Simulation summary

crystal	space group	observed	method	result
TlAgI2	I4/mcm	-	GW (G₀W₀@r²SCAN)	calculated least direct gap 2.71 eV; quasiparticle weight at valence top 0.79; quasiparticle weight at conduction bottom 0.81; calculated band gap with spin-orbit coupling 2.38 eV; calculated least direct gap with spin-orbit coupling 2.38 eV
strontium ruthenium iridium phosphide SrRuIrP$_{2}$	I$\bar{4}$m2	-	DFT-r2SCAN	mean Bader charge (Sr) 1.46 e; mean Bader charge (Ru) -0.06 e; mean Bader charge (Ir) -0.54 e; mean Bader charge (P) -0.43 e
Gd$_{3}$WO$_{9}$B	P6$_{3}$	-	DFT-r2SCAN	electron mass (in the ab plane) 4.4 m_e; electron mass (along c) 1.9 m_e
wolframite-type gallium niobate	-	-	DFT-r2SCAN	hole mass (at 29° from c) 2.2 m_e; hole mass (at 29° from the normal to the bc plane) 2.4 m_e; hole mass (along b) 4.0 m_e
KGaP2O7	P21/c	-	r²SCAN + spin-orbit coupling	valence spin splitting 0.00 meV; valence spin splitting coefficient α 0.00 eV Å; conduction spin splitting 0.00 meV; conduction spin splitting coefficient α 0.00 eV Å
Y$_{8}$Ge$_{3}$AsTe$_{3}$	R$\bar{3}$m	-	r²SCAN+rVV10	colour CIELAB (L*) 66; colour CIELAB (a*) 5; colour CIELAB (b*) 2; colour CIELAB (C*) 6
LaYPt intermetallic	P4/nmm	-	DFT-r2SCAN	states at the Fermi level per eV per atom of its element (La 5d) 1.51; states at the Fermi level per eV per atom of its element (La 4f) 0.097; states at the Fermi level per eV per atom of its element (Y 4d) 0.92; states at the Fermi level per eV per atom of its element (Pt 5d) 0.17
Ge$_{2}$TeSe	R$\bar{3}$m	Ge2TeSe (alloy, R3m): bulk modulus = 43 GPa (synchrotron powder XRD in a diamond anvil cell)	DFT-r2SCAN	gap slope with pressure -78.0 meV/GPa; calculated gap slope with log volume 4.46 eV; calculated least direct gap slope with log volume 4.37 eV; hydrostatic bulk modulus 57.2 GPa
Ca2B8O15	P-1	-	DFT-r2SCAN	mean Bader basin volume (Ca) 12.1 Å³; mean Bader basin volume (B) 1.4 Å³; mean Bader basin volume (O) 14.7 Å³
LaNiSi3	Cmmm	-	DFT-r2SCAN	formation energy -0.6 eV/atom
lutetium copper germanide Lu$_{3}$Cu$_{4}$Ge$_{4}$	Immm	-	DFT-r2SCAN	field gradient Vzz (Cu) -1.72 ×10²¹ V/m²; field gradient's asymmetry (Cu) 0.72; quadrupole coupling size (Cu) 9.14 MHz; highest NQR line (Cu) 4.95 MHz
β-DyAl3	R-3m	-	DFT-r2SCAN	interband ε2 (0.5 eV) 67; interband ε2 (0.75 eV) 46; interband ε2 (1 eV) 39; interband ε2 (1.25 eV) 32; interband ε2 (1.5 eV) 31; interband ε2 (2 eV) 32
LaCuFeO$_{6}$	P1	-	r²SCAN+U	calculated least direct gap 1.02 eV
Rb$_{3}$P$_{6}$N$_{11}$	P4$_{1}$32	-	DFT-r2SCAN	energy above hull 0.0 meV/atom; cohesive energy 4.53 eV/atom; density 3.40 g/cm³
Ba2PdGe3	Fmmm	-	DFT-r2SCAN	field gradient Vzz (Pd) 13.1 ×10²¹ V/m²; field gradient's asymmetry (Pd) 0.02; quadrupole coupling size (Pd) 210 MHz; highest NQR line (Pd) 62.9 MHz
TiZrCSe	P$\bar{3}$m1	-	DFT-r2SCAN	interband ε2 (3 eV) 9.2; interband ε2 (5 eV) 11
LaBa$_{2}$AsO$_{6}$	Fm$\bar{3}$m	-	DFT-r2SCAN	mean Bader charge (Ba) 1.58 e; mean Bader charge (La) 2.07 e; mean Bader charge (As) 2.83 e; mean Bader charge (O) -1.34 e
MnB$_{2}$S$_{4}$O$_{16}$	P2$_{1}$/c	-	r²SCAN+U	formation energy -1.8 eV/atom
holmium ruthenium germanide Ho$_{3}$Ru$_{2}$Ge$_{3}$	Cmcm	-	DFT-r2SCAN	nearest neighbours (Ru–Ge) 2.43 Å; nearest neighbours (Ho–Ge) 2.92 Å
ScNiIrGa intermetallic	I$\bar{4}$m2	-	DFT-r2SCAN	elastic constant (C11) 232 GPa; elastic constant (C12) 137 GPa; elastic constant (C13) 154 GPa; elastic constant (C33) 212 GPa; elastic constant (C44) 92.2 GPa; elastic constant (C66) 103 GPa
FeIrAl$_{2}$ intermetallic	P4/mmm	-	DFT-r2SCAN	volume 13 Å³/atom
Sc$_{8}$CAs$_{3}$Se$_{4}$	R$\bar{3}$m	-	DFT-r2SCAN	nearest neighbours (Sc–C) 2.42 Å; nearest neighbours (Sc–As) 2.65 Å; nearest neighbours (Sc–Se) 2.74 Å
CaAu intermetallic	Pnma	-	DFT-r2SCAN	permittivity at 633 nm (ε1) -7.2; permittivity at 633 nm (ε2) 6.4
ScPdIn2	I4/mmm	-	DFT-r2SCAN	width of hyperbolic range 0.00 eV; mean interband ε2 from 800 to 2500 nm 42